Crystal  Symmetry  System  Theory  Remark  Result  experiment
In4N2PAs  No. 82  -1.5% biaxial strain in the (001) plane  HSEsol  -  average volume per atom 19.7 Å³/atom  -
Ni3Si  No. 194  -  AM05  -  DOS within ~0.2 eV of EF 0.590 states/eV per atom; total-energy difference E − E_Pm-3m 28.28 meV per atom  -
NbTiPtSe6  No. 156  -  rVV10  -  elastic stiffness constant C33 40.98 GPa; elastic stiffness constant C44 14.95 GPa; Poisson's ratio (Hill) 0.261  -
MgSrNF  No. 160  -  DFT (PBEsol)  without LO-TO splitting  top zone-centre optical mode 446 cm-1  -
Cs3KH4  No. 65  -  DFT (PBEsol)  -  B0 11 GPa  -
Sr2MgIn3  No. 8  -  AM05  -  formation energy per atom -0.46 eV/atom  -
Sn3SiGe4  No. 38  -  GFN1-xTB (tight binding)  -  average volume per atom 26.0 Å³/atom  -
3C-SiC  -  +0.5% biaxial strain in the (111) plane  CAM-B3LYP  -  calculated electronic band gap 5.44 eV  unstrained SiC (β (cubic, 3C), F-43m): band gap = 2.3 eV
Na2WO4  No. 121  -  HSE12  without LO-TO splitting  top zone-centre optical mode 974 cm-1  Na2WO4 (cubic spinel, Fd-3m): highest zone-centre phonon = 930 cm⁻¹ (ceramic, Raman spectroscopy)
Zr2NbSb  No. 40  -  LAK  -  DOS within ~0.2 eV of EF 1.155 states/eV per atom  -
CdPb3Ga4O10  No. 1  -  r2SCAN meta-GGA  -  B0 45 GPa  -
TaNb3Mo2C3  No. 156  -  DFT (PBEsol)  -  DOS within ~0.2 eV of EF 0.403 states/eV per atom; Hill-averaged shear modulus GH 135.1 GPa; E_VRH 344.5 GPa; elastic stiffness constant C11 472.7 GPa; elastic stiffness constant C12 142.9 GPa; elastic stiffness constant C13 150.2 GPa  -
Pt3S4TeSe  No. 8  -  MS-B86bl  doubtful: it includes the strain energy of another functional's geometry  formation energy per atom -0.28 eV/atom  -
TaMoAu2  No. 47  -  DFT (PBEsol)  -  average volume per atom 16.4 Å³/atom  -
Rh2Ir  No. 71  -  r2SCAN-L  doubtful: it includes the strain energy of another functional's geometry  formation energy per atom -0.02 eV/atom  -
Ge4S6SeTe  R3m  -  rev-vdW-DF2  -  DOS within ~0.4 eV of EF 0.308 states/eV per atom  -
IrPb  No. 63  -  r2SCAN meta-GGA  -  volumetric mass density 15.78 g/cm^3; mean nearest-neighbour distance 2.778 Å; lattice parameter a 4.144 Å; unit-cell edge length b 7.167 Å; c 5.660 Å; average distance from the Pb site to its 6 nearest neighbors 2.778 Å  -
CS14  No. 166  at 3 GPa  rVV10  -  average volume per atom 22.1 Å³/atom  CS14 (R-3m) at ambient pressure: volume = 25.30 Å³/atom (diffraction)
Ba2Sr2Bi2O  I4/mmm  -  vdW-DF3-opt1  -  reciprocal of the direction-averaged inverse hole effective mass 0.200 mₑ; Hill-averaged shear modulus GH 22.24 GPa; E_VRH 56.09 GPa; elastic stiffness constant C11 81.72 GPa; elastic stiffness constant C12 16.40 GPa; elastic stiffness constant C13 23.73 GPa  -
TaCu2  No. 194  -  PET-OMat-S (machine-learned potential)  -  Hill-averaged shear modulus GH 26.22 GPa; E_VRH 74.85 GPa; elastic stiffness constant C11 219.4 GPa; elastic stiffness constant C12 207.1 GPa; elastic stiffness constant C13 91.16 GPa; elastic stiffness constant C33 328.1 GPa  -
MgAcGeBr  No. 166  -  rVV10  -  average volume per atom 31.1 Å³/atom  -
Mg2CdZnS4  P-4m2  -  r2SCAN meta-GGA  without LO-TO splitting  top zone-centre optical mode 408 cm-1  -
Pb4HgSTe4  No. 160  -  HSE06 hybrid DFT  -  calculated electronic band gap 0.51 eV  -
Zr4Cu3In  No. 123  -  DFT (PBEsol)  -  average volume per atom 17.7 Å³/atom  -